{"formula": "TiTa2Nb2C4", "sg": "Cm", "xc": "PET-OMat-S (machine-learned potential)", "volume [Å³/atom]": 12.3}
{"formula": "NiO", "sg": "I4/mmm, tetragonal", "measured": "NiO (Fm-3m): volume = 9.12 Å³/atom (diffraction)", "xc": "rev-vdW-DF2", "remark": "doubtful", "volume [Å³/atom]": 9.0}
{"formula": "Ga2GeSe", "sg": "I-42d, tetragonal", "xc": "HSE", "volume [Å³/atom]": 24.0}
{"formula": "Li2NbF6", "sg": "C2/m, monoclinic", "measured": "Li2NbF6 (P-31m): volume = 10.95 Å³/atom (diffraction)", "xc": "GGA-PBEsol", "volume [Å³/atom]": 10.7}
{"formula": "HfIrAl2", "sg": "Cmcm, orthorhombic", "xc": "PET-OMat-S (machine-learned potential)", "volume [Å³/atom]": 17.0}
{"formula": "Hg6AsP3Cl4", "sg": "P1", "xc": "r2SCAN+D3(BJ)", "volume [Å³/atom]": 27.2}
{"formula": "In2Ga4Te3SSe2", "sg": "Cm, monoclinic", "xc": "r2SCAN+D3(BJ)", "volume [Å³/atom]": 29.1}
{"formula": "Mg4Au2In", "sg": "R-3m, rhombohedral", "xc": "r²SCAN", "volume [Å³/atom]": 20.2}
{"formula": "Cd2SnGeAs4", "sg": "I-4, tetragonal", "xc": "GGA-PBEsol", "volume [Å³/atom]": 26.4}
{"formula": "LiBa2AgP2", "sg": "P-6m2, hexagonal", "xc": "r²SCAN", "volume [Å³/atom]": 25.9}
{"formula": "NaLiB2C2", "sg": "Pmm2", "xc": "GAM", "volume [Å³/atom]": 8.8}
{"formula": "Ir3Rh", "sg": "P63/mmc", "xc": "GGA-PBEsol", "volume [Å³/atom]": 13.9}